Calculated properties

ScTl2InBr6 (R3), S at the Br position (site 2 of 2), substituted fraction x = 1/18 by HSE06 hybrid DFT => length of lattice vector a 7.886 angstrom, unit cell dimension c 20.11 angstrom, change in cell volume per atom -4.093 %
CaMg26Sc18Ru9 (P4/mmm) by r2SCAN meta-GGA => length of lattice vector a 9.674 angstrom, unit cell dimension c 12.32 angstrom
Ca2TiPt3Si4 (C222) by r2SCAN meta-GGA => length of lattice vector a 5.809 angstrom, length of lattice vector b 5.814 angstrom, unit cell dimension c 10.51 angstrom
TiCo4Au (F-43m) by r2SCAN meta-GGA (remark: doubtful) => length of lattice vector a 6.728 angstrom
ilmenite-type zinc metatitanate, C at the O position, substituted fraction x = 1/24 by HSE06 hybrid DFT => length of lattice vector a 5.080 angstrom, unit cell dimension c 14.04 angstrom, average distance from the dopant site to its 4 nearest neighbors 2.136 angstrom, change in cell volume per atom 1.256 %
AgNCO (P21/m) by rVV10 => length of lattice vector a 3.317 angstrom, length of lattice vector b 6.418 angstrom, unit cell dimension c 5.655 angstrom [observed: a = 5.474, b = 6.378, c = 3.417 Å (neutron powder diffraction, on the paper's own axes)]
TiNbCSn (P-3m1) by r2SCAN meta-GGA => length of lattice vector a 3.209 angstrom, unit cell dimension c 13.80 angstrom
wurtzite magnesium telluride (P63mc), Hg at the Mg position, substituted fraction x = 1/18 by r2SCAN meta-GGA => length of lattice vector a 4.576 angstrom, unit cell dimension c 7.463 angstrom, average distance from the dopant site to its 4 nearest neighbors 2.854 angstrom, change in cell volume per atom 0.299 %
ScHfPt4Al2 (P-6m2), Nb at the Hf position, substituted fraction x = 1/4 by r2SCAN meta-GGA => length of lattice vector a 4.238 angstrom, unit cell dimension c 8.668 angstrom, average distance from the dopant site to its 8 nearest neighbors 2.810 angstrom, change in cell volume per atom -0.476 %
Fe3Co3Pd (I4mm) by GGA-PBEsol => length of lattice vector a 2.767 angstrom, unit cell dimension c 21.04 angstrom, density 9.293 g/cm³, average nearest-neighbor distance 2.415 angstrom, average bond length from Pd to its 14 closest atoms 2.737 angstrom
NbW2MoSe8 (Cm) by r2SCAN+D3(BJ) => length of lattice vector a 26.49 angstrom, length of lattice vector b 3.342 angstrom, unit cell dimension c 5.786 angstrom
Mn3Co4Si (I4/mmm), Ge at the Si position, substituted fraction x = 1/4 by r2SCAN meta-GGA => length of lattice vector a 3.989 angstrom, unit cell dimension c 11.32 angstrom, average distance from the dopant site to its 8 nearest neighbors 2.461 angstrom, change in cell volume per atom 0.693 %